Calculations on a neutral Sr vacancy in SrSi2 [R-3m] (24-atom cell, Si-rich) with rev-vdW-DF2 (remark: doubtful: it includes the strain energy of another functional's geometry) yield a formation energy of 1.5 eV.
Calculations on the (10-10) surface plane of kotulskite (palladium monotelluride) [P6<sub>3</sub>/mmc, #194] (14.4 Å thick film) with SCAN+rVV10 yield a surface energy of 0.7 J m⁻².
Calculations on Se substituting for Br (4-fold site) in CsLi2Br3 [P-4m2] (1 in 24) with HSE06 yield a calculated largest eigenvalue gap in the neighborhood of the Fermi level of 3.238 eV, a calculated highest occupied to lowest unoccupied eigenvalue gap of 1.803 eV, a net spin magnetic moment per cell of 1 μ_B and a maximum local spin moment of 0.603 μ_B.
Calculations on BaAlSnH [P3m1] with HSE06 yield an atomic volume of 24 Å3/atom.
With optB88-vdW, we obtain for the (11-20) surface of YAgSe2 [P-3m1] (12.1 Å film) an ionization potential of 5.5 eV.
Calculations on the (001) surface of RbSrCl3 [Pnma] (11.4 Å film) with HSE06 yield a calculated electronic band gap of 5.9 eV.
Calculations on a neutral Si vacancy (next to 4 Mo, 1 Nb and 5 Si) in NbMo2Si6 [C222] (36-atom cell, from the pure elements) with r2SCAN yield a formation energy of 1.8 eV.
With r2SCAN+rVV10, we obtain for CrN<sub>5</sub>Nb<sub>4</sub>(001) [I4/m, #87] (4.3 Å thick film) a D(E) averaged from about 0.2 eV below to about 0.2 eV above E<sub>F</sub> of 0.383 states/eV per atom, a spin polarization near E<sub>F</sub> of -10.47 % and a maximum local spin moment of 3.070 μ_B.
Calculations on BaZrO3 [I4/mcm] with HSE06 yield a calculated electronic band gap of 4.7 eV. Experimentally, BaZrO3 (cubic perovskite, Pm-3m) has a band gap of 4.8 eV (powder, UV-visible spectroscopy).
With B3LYP, we obtain for titanium orthosilicate (TiSiO<sub>4</sub>) [F-43m, #216] a calculated largest eigenvalue gap in the neighborhood of the Fermi level of 6.093 eV and a calculated highest occupied to lowest unoccupied eigenvalue gap of 6.093 eV.
With PBEsol+DMFT, we obtain for CoFe<sub>6</sub>Pd<sub>5</sub>(001) [Immm, #71] (5.6 Å thick film) a largest lasting magnetic moment of any d shell in the paramagnetic regime of 2.841 μ_B and a largest instantaneous d-shell magnetic moment of 2.961 μ_B.
Calculations on a neutral As-on-P antisite (site 1 of 2) in In4Ga3P2As5 [R3m] (42-atom cell, from the pure elements) with PBEsol yield a formation energy of -0.1 eV.
Calculations on the (110) surface of ZrAuGa [F-43m] (17.6 Å film) with r2SCAN yield a vacuum work function of 4.0 eV.
Calculations on Pt6Cu8SnPb [P-1] with HSE06 yield a D(E) averaged from about 0.4 eV below to about 0.4 eV above E<sub>F</sub> of 0.235 states/eV per atom.
Calculations on Bi substituting for Sn in Cd2HfSnO6 [R3] (1 in 4) with PBEsol (remark: doubtful) yield a net spin magnetic moment per cell of 0.407 μ_B and a maximum local spin moment of 0.061 μ_B.
With r2SCAN, we obtain for a Ba substitutional on Sr in CuSrZn<sub>3</sub> [C2/c, #15] (substituted fraction x = 1/6) a unit cell dimension a of 6.259 Å, a unit-cell parameter b of 10.10 Å, a cell length c of 6.226 Å, an average nearest-neighbor distance at the 17-coordinate dopant site of 3.407 Å and a change in cell volume per atom of 1.404 %.
With HSE06, we obtain for a Hg substitutional on Cd in stannite copper cadmium tin sulphide [I-42m, #121] (substituted fraction x = 1/4) (remark: doubtful: it includes the strain energy of another functional's geometry) a substitution energy E<sub>sub</sub> of 1.1 eV.
Calculations on a Cl substitutional on O (site 4 of 5) in rubidium lanthanum tungstate (RbLaW<sub>2</sub>O<sub>8</sub>) [C2/m, #12] (substituted fraction x = 1/16) with DD-RSH-CAM (remark: doubtful: differences from other cells or methods may come from unequal k-meshes, smearings or other settings) yield a maximum local spin moment of 0.424 μ_B.
Calculations on a neutral Ga vacancy (9-fold site) in Ag<sub>6</sub>Ga<sub>8</sub>In [R-3, #148] (30-atom cell, μ<sub>i</sub> = μ<sub>i</sub>(pure element)) with BEEF-vdW (remark: doubtful: it includes the strain energy of another functional's geometry) yield a formation energy of 0.0 eV.
With r2SCAN, we obtain for Ge<sub>3</sub>SiSn<sub>6</sub> [R3m, #160] an atomic volume of 30 Å3/atom.
With HSE06, we obtain for BaIrO<sub>6</sub>Pt [P312, #149] a maximum local spin moment of 1.272 μ_B.
With HSE06, we obtain for LaLuO<sub>2</sub> [R-3m, #166] a D(E) averaged from about 0.4 eV below to about 0.4 eV above E<sub>F</sub> of 0.158 states/eV per atom.
With r2SCAN, we obtain for CrRh<sub>3</sub>(11-20) [P-6m2, #187] (6.6 Å thick film) (remark: doubtful: the cells may be in different spin or electronic states, so their differences needn't come from the stated change) a surface energy of 2.5 J m⁻².
Calculations on Nb3MoN4 [P-6m2] with PET-OMat-S (machine-learned potential) yield an E<sub>form</sub> of -0.8 eV/atom.
With HSE06, we obtain for AgGaMg<sub>2</sub>S<sub>2</sub>Se<sub>2</sub> [Fmm2, #42] an average bond length from Se to its 4 closest atoms of 2.547 Å.
Calculations on a neutral Te vacancy in Rb5NaO2Te [P4/mmm] (36-atom cell) with r2SCAN yield a mean outward relaxation of the nearest neighbours around the defect of 0.135 Å and a maximum atomic displacement in the host lattice of 0.139 Å.
With PBEsol, we obtain for Gd2ZrO5 [Cmcm] (remark: without LO-TO splitting) a highest optical phonon frequency at Γ of 680 cm^-1.
Calculations on Al<sub>2</sub>Pt<sub>5</sub>Y(100) [I4/mmm, #139] (6.1 Å thick film) with optB88-vdW (remark: doubtful) yield a D(E) averaged from about 0.2 eV below to about 0.2 eV above E<sub>F</sub> of 0.343 states/eV per atom.
With r2SCAN+rVV10, we obtain for the (110) surface of Ga2Al3O8 [C2/m] (14.5 Å film) a surface energy of 2.1 J m⁻².
With r2SCAN, we obtain for the (11-20) surface of BaAgF6 [R-3m] (7.5 Å film) a D(E) averaged from about 0.2 eV below to about 0.2 eV above E<sub>F</sub> of 0.279 states/eV per atom.
With r2SCAN, we obtain for a Ge substitutional on In (site 1 of 6) in Ag<sub>4</sub>Au<sub>5</sub>In<sub>6</sub> [Cm, #8] (substituted fraction x = 1/18) a substitution energy E<sub>sub</sub> of 0.6 eV.
Calculations on FeIr<sub>2</sub>Rh [I4/mmm, #139] with TM (remark: doubtful: it includes the strain energy of another functional's geometry) yield an E<sub>form</sub> of 0.0 eV/atom.